Computed values

barium trisulfide in P-421m, No. 113 was studied in GW (G0W0 from r2SCAN), where its calculated energy band gap equals 3.03 eV. In the lab, BaS3 (P-421m) shows a band gap of 2.6 eV (film, 295 K, optical transmission).